rVV10 run on ordered WSe1.25Te0.75 [Pm], Fe(W) (site 2 of 4), 1 in 8 finished: a-axis lattice constant = 5.969 Å, b-axis lattice constant = 3.445 Å, lattice parameter c = 13.64 Å, average distance from the dopant site to its 6 nearest neighbors = 2.575 Å, change in cell volume per atom = -0.158 %
DFT-r2SCAN run on NaSi2N3 [Cm], Va(N) (q = 0) (3-fold site), 36-atom cell finished: mean outward NN displacement Δr around the defect = -0.052 Å, maximum atomic displacement in the host lattice = 0.203 Å
DFT-r2SCAN run on CoFe4(001) [C2/c], 6.6 Å film (remark: doubtful) finished: computed energy gap = 0.00 eV
DFT-HSE06 run on Sb2Se3 [Pnma], sheet, 1 layer finished: VBM depth below vacuum = 5.56 eV; vs lab value: Sb2Se3 (orthorhombic, Pbnm setting, Pnma): ionisation energy = 5.13 eV ((100) face, XPS valence band edge and secondary electron cut-off)
DFT (LDA) run on AlIn2As2Sb [P3m1] finished: formation energy per atom = -0.21 eV/atom
PET-OMAD-S+D3(BJ) (machine-learned potential) run on β-GaSe [P63/mmc] finished: mean atomic volume = 22.9 A^3/atom; vs lab value: volume = 24.24 Å³/atom (diffraction)
DFT-r2SCAN run on As [Cmce], Si substituting for As, 1 in 24 (remark: doubtful: it includes the strain energy of another functional's geometry) finished: ΔE_sub = 0.90 eV
DFT-PBE run on WMoSi4 [Cmmm], neutral Mo vacancy, 36-atom cell, from the pure elements finished: E_f = 3.54 eV
PET-OMat-S+D3(BJ) (machine-learned potential) run on Bi2Sb2SeTe5 [Pm] (remark: without LO-TO splitting) finished: highest phonon wavenumber at q = 0 (without LO–TO splitting) = 159 cm^-1
DFT-PBE run on SnZrBa2O6 [P4/mmm] finished: a-axis lattice constant = 4.218 Å, lattice parameter c = 8.365 Å, ρ_calc = 6.478 g/cc, mean nearest-neighbor separation = 2.267 Å, mean separation ⟨d⟩ between zirconium and its 6 closest neighbors = 2.109 Å
DFT-PBE run on Cu3Al2 [C2/m], (100) surface, 3.5 Å film finished: density of states N(E) averaged over approximately E_F ± 0.2 eV = 0.380 states/eV per atom
DFT-r2SCAN run on Sn3Ge3SeS2Te3 [Cm] finished: mean atomic volume = 27.5 A^3/atom
DFT-PBEsol run on cubic AlP(110), 7.7 Å film finished: surface energy σ = 0.98 J/m2
PET-MAD-S 1.6 (machine-learned potential) run on VMgPO6 [Cm] finished: mean atomic volume = 11.8 A^3/atom
DFT-PBE run on GeSi3 [Cmcm], (001) surface, 3.9 Å film, hydrogen-capped finished: nucleus-to-nucleus film thickness excluding hydrogen atoms = 1.976 Å, smallest separation between two non-hydrogen atoms = 2.353 Å
WC run on 2H-Ge, In(Ge), 1 in 36 (remark: doubtful: it includes the strain energy of another functional's geometry) finished: ΔE_sub = 0.65 eV
DFT-HSE06 run on ordered TiSe1.5S0.5, ultrathin sheet finished: VBM depth below vacuum = 6.73 eV
DFT-PBE run on AlAgCo [I4mm] finished: average Fermi velocity = 4.403 10⁵ m/s
AM05 run on TeS3 [Im-3m], I substituting for Te, 1 in 8 finished: density of states N(E) averaged over approximately E_F ± 0.4 eV = 0.617 states/eV per atom
PBE+D3(BJ) run on Li4AgAuF10 [Amm2] (remark: doubtful: it relaxed to a cell whose proportions differ from the given one's by over 8%) finished: computed energy gap = 0.04 eV
WC run on Hg2SeTe [P3m1], (11-20) surface, 6.9 Å film (remark: doubtful: it includes the strain energy of another functional's geometry) finished: surface energy σ = 0.13 J/m2
DFT-PBE run on Ag2Al5 [R-3m], neutral Al vacancy (site 2 of 3), 28-atom cell finished: density of states N(E) averaged over approximately E_F ± 0.4 eV = 0.341 states/eV per atom
DFT-r2SCAN run on CuBaF4 [Cmc21], Va(F) (q = 0) (site 3 of 4), 24-atom cell, from the pure elements (remark: doubtful: it includes the strain energy of another functional's geometry) finished: E_f = 3.06 eV
DFT-PBEsol run on In4NP2As [R3m], (11-20) surface, 10.1 Å film finished: VBM depth below vacuum = 5.09 eV
DFT-PBEsol run on NbTaLiNaO6 [R3] finished: elastic stiffness coefficient c33 = 228.2 GPa, elastic stiffness coefficient c44 = 63.05 GPa, Γ-point frequency of the computational cell's topmost phonon branch = 908.4 cm^-1, energy relative to the composition-weighted average of NaLiNb2O6 and NaLiTa2O6 in their R3 forms = 1.700 meV per atom, ν_H = 0.250, longitudinal wave velocity of the polycrystalline aggregate = 5.992 km/s
MACE-MPA-0 (machine-learned potential) run on WZrC2 [P-6m2] finished: bulk elastic modulus = 301 GPa
PET-MAD-S 1.6 (machine-learned potential) run on SnSi2C3 [Imm2] finished: modulus of rigidity (Hill average) = 145.7 GPa, Young's modulus (Voigt–Reuss–Hill average) = 347.4 GPa, ν_H = 0.192, Vickers hardness (empirical model) = 22.00 GPa, longitudinal wave velocity of the polycrystalline aggregate = 8.892 km/s, transverse sound velocity v_t of the polycrystalline aggregate = 5.489 km/s
DFT-PBE run on InNb2C MAX phase, Va(Nb) (q = 0), 32-atom cell, from the pure elements finished: E_f = 3.14 eV
DFT-PBEsol run on BAlAsSb(11-20) [R3m], 7.7 Å film finished: EA = 4.45 eV
PBE+D3(BJ) run on GaIn3P3Sb [Pm], In(i) (q = 0), 32-atom cell (remark: doubtful) finished: total spin magnetic moment of the cell = 0.000 Bohr magnetons, maximum site-projected spin moment = 0.000 Bohr magnetons
PW91 run on TaGe2Sb [R3m], (11-20) surface, 5.5 Å film finished: density of states N(E) averaged over approximately E_F ± 0.2 eV = 0.604 states/eV per atom
DFT-PBE run on ordered Ta0.5Nb0.5C(11-20) [P-6m2], 6.1 Å film finished: density of states N(E) averaged over approximately E_F ± 0.2 eV = 0.410 states/eV per atom